| compound | space group | theory | bulk modulus [GPa] | lab value |
|---|---|---|---|---|
| Be₃Ni₅ | P4/mmm | r²SCAN | 207 | - |
| HgSc₂Se₄ | Fd3̄m | r2SCAN+rVV10 | 66 | - |
| Al₃MoO₆ | R3 | r2SCAN+U | 233 | - |
| C₃ILi | P3 | r2SCAN+rVV10 | 61 | - |
| IrLaPb | P6̄2m | r²SCAN | 103 | - |
| Fe₂C (diiron carbide) | Pnnm | GGA-PBE | 226 | - |
| KLuSe₂ | Fd3̄m | r²SCAN | 46 | - |
| OTi₂Zn | P6₃/mmc | GGA-PBE | 140 | - |
| Tl4PbSe4 | P21/c | r2SCAN+rVV10 | 26 | - |
| ClF₃Ti | C2/m | r2SCAN+rVV10 | 26 | - |
| LiOs | P-6m2 | r²SCAN | 164 | - |
| MnRe | Pm3̄m | r²SCAN | 227 | - |
| tetragonal chromium monoboride | - | r²SCAN | 273 | CrB (Cmcm): bulk modulus = 269 GPa (powder, X-ray diffraction under hydrostatic compression) |
| B₂C₂Li₃Si | P3m1 | r²SCAN | 123 | - |
| BeB₄ (beryllium tetraboride) | Pnnm | GGA-PBE | 211 | - |
| VZn₃ | P4/mmm | r²SCAN | 105 | - |